First-principles data

Formula  Symmetry  Functional  Remark  Volume per atom [Å³ per atom]  measured
W<sub>3</sub>S<sub>4</sub>Se<sub>2</sub>  Cm, #8  PBE+D3(BJ)  -  18.2  -
AlCoO<sub>3</sub>  R-3, #148  PET-OMat-S (machine-learned potential)  -  8.7  -
Pt<sub>3</sub>NiCo<sub>4</sub>B<sub>4</sub>  Amm2, #38  PBEsol  -  9.9  -
CaMg2P2O8  R3m  PBEsol  -  10.3  -
Ca<sub>6</sub>As<sub>3</sub>Br<sub>2</sub>Cl  P31m, #157  PBEsol  -  30.2  -
CaCl<sub>2</sub>  Fm-3m, #225  rev-vdW-DF2  -  25.1  CaCl2 (Pnnm): volume 28.09 Å³/atom (diffraction)
Rb<sub>2</sub>Se<sub>3</sub>  Cmc2<sub>1</sub>, #36  PBE  -  35.4  volume 34.02 Å³/atom (diffraction)
TeSe  P2, #3  LDA  -  27.3  -
MgCd2Te3  I-4m2  PBEsol  -  33.9  -
Zr3N4  I-43d  PET-OMat-S (machine-learned potential)  -  16.0  -
KCl  -  LDA  -  28.3  volume 31.08 Å³/atom (298 K, diffraction)
Ni<sub>2</sub>B  I4/mcm, #140  PBEsol  -  8.5  volume 8.82 Å³/atom (diffraction)
HgCd<sub>4</sub>MgSe<sub>6</sub>  Cm, #8  r2SCAN  -  28.6  -
TiCs<sub>2</sub>F<sub>6</sub>  P-3m1, #164  LDA  -  16.7  volume 18.59 Å³/atom (295 K, diffraction)
CsPbBrCl2  P4/mmm  PBEsol  -  37.3  -
CoAgCu  P3m1  EAM (force field)  not the ground state  13.7  -